DFT results

At the rVV10 level, InGa3Te3S (space group #156) (biaxially strained by +2% in the (0001) plane) shows a volume per atom of 31.5 Å^3/atom. According to HSE06, VMnGa (space group #107) ([001] axis strained uniaxially by +0.75%) has a volume per atom of 12.5 Å^3/atom. At the PET-OMAD-S (machine-learned potential) level, In2Ga2As3P (space group #5) shows a volume per atom of 24.6 Å^3/atom. According to HSE06+D3(BJ), Zr2Pt2Se7Te (space group #156) has a volume per atom of 22.1 Å^3/atom. According to HSEsol, antiperovskite Ti3AlC ([110] axis strained uniaxially by +1.5%) has a volume per atom of 14.1 Å^3/atom. At the AM05 level, CdLa2SiO6 (space group R-3) shows a volume per atom of 12.3 Å^3/atom. According to r2SCAN, Hf6CNO (space group P312) has a volume per atom of 15.5 Å^3/atom. At the PBEsol level, TiNbGaC (space group #186) shows a volume per atom of 13.7 Å^3/atom. According to PBEsol, FeWB4 (space group #71) has a volume per atom of 8.2 Å^3/atom. According to vdW-DF2, CdPbSe2 (space group #123) has a volume per atom of 29.9 Å^3/atom. At the HSE06 level, In4AlPAs4 (space group #160) shows a volume per atom of 26.8 Å^3/atom. According to PET-OMAD-S (machine-learned potential), Sr2Ta2O7 (space group #12) has a volume per atom of 17.6 Å^3/atom. In experiments on Sr2Ta2O7 (Cmc21), the volume is 13.84 Å³/atom (diffraction).